Ge₂N₂O (Cmc2₁), (0 1 0) facet, d_slab = 11.6 Å; PBE+D3(BJ); VBM depth below vacuum 6.61 eV
Ge, (0 0 1) facet, film thickness: 7.2 Å, termination: H; PBE; VBM depth below vacuum 5.01 eV
gamma-GaSe (R3m), sheet, 2 layers; r²SCAN+D4; VBM depth below vacuum 5.68 eV; vs lab value: GaSe (P-6m2): ionisation energy = 5.4 eV (ultraviolet photoemission in ultrahigh vacuum)
LaSi₂NbO₈ (I4̄m2), (1 0 0) facet, d_slab = 10.4 Å; HSE06@PBE; VBM depth below vacuum 8.10 eV
3C-AlN, (1 1 0) facet, d_slab = 9.2 Å; HSE06@PBE; VBM depth below vacuum 6.58 eV; vs lab value: AlN (P63mc): ionisation energy = 9.5 eV (air-exposed epitaxial film, unchanged after sputter and anneal, synchrotron ARUPS)
Sn₃S₄Se₂ (Cm), 2D sheet, N = 2 layers; vdW-DF-cx (remark: doubtful); VBM depth below vacuum 6.34 eV
Ga₅P₂As₃ (Imm2), (1 0 0) facet, d_slab = 7.9 Å; LDA; VBM depth below vacuum 5.30 eV
Sn₂PtS₂Se₄ (Cm), 2D sheet, 1 ML; PBE+D3(BJ); VBM depth below vacuum 5.67 eV
Al₅P₂As₃ (I4̄m2), (1 0 0) facet, d_slab = 4.0 Å; LDA; VBM depth below vacuum 5.86 eV
HfTiO₄ (P2₁/c), (0 1 0) facet, d_slab = 9.5 Å; r²SCAN; VBM depth below vacuum 7.94 eV
InGa₄As₅ (Imm2), (1 0 0) facet, d_slab = 6.2 Å; LDA; VBM depth below vacuum 5.06 eV
ScZnInO4 (R3m), (11-20) surface, 5.2 Å film; PBE; VBM depth below vacuum 5.40 eV
InI (Cmcm), (1 0 0) facet, d_slab = 4.7 Å; LDA; VBM depth below vacuum 5.72 eV
GeSiO₄ (C222₁), (1 1 0) facet, d_slab = 15.2 Å; PBE; VBM depth below vacuum 8.22 eV
alpha-quartz GeO₂, (0001) facet, d_slab = 7.7 Å; PBE; VBM depth below vacuum 8.21 eV
WS₂ (P6₃/mmc), 2D sheet, N = 3 layers; RPBE; VBM depth below vacuum 4.93 eV; vs lab value: WS2 (R3m): ionisation energy = 5.74 eV (film, 1 layer)
In2Si2O7 (C2/m), (110) surface, 15.7 Å film; PBE; VBM depth below vacuum 7.24 eV
HgS, (110)-oriented slab, thickness ~12 Å, Se replacing the outermost S atoms; HSE06@PBE; VBM depth below vacuum 5.80 eV
Cd₂SSe (P6₃mc), (101̄0) facet, d_slab = 3.7 Å; r²SCAN; VBM depth below vacuum 5.83 eV
Sc2SeS2, sheet; HSE03; VBM depth below vacuum 6.87 eV
In₂PAs (P2₁3), (0 0 1) facet, d_slab = 3.7 Å; HSE06; VBM depth below vacuum 5.84 eV
Al2CS (R3m), (11-20) surface, 5.2 Å film; PBE; VBM depth below vacuum 4.40 eV
CrCS (Pmn2₁), (1 0 0) facet, d_slab = 4.3 Å; PBEsol (remark: doubtful: the cell's symmetry or starting geometry may have kept it from a lower structure); VBM depth below vacuum 4.61 eV
Y₂TeO₆ (R3̄), (101̄1) facet, d_slab = 19.5 Å; HSE06@PBE; VBM depth below vacuum 7.33 eV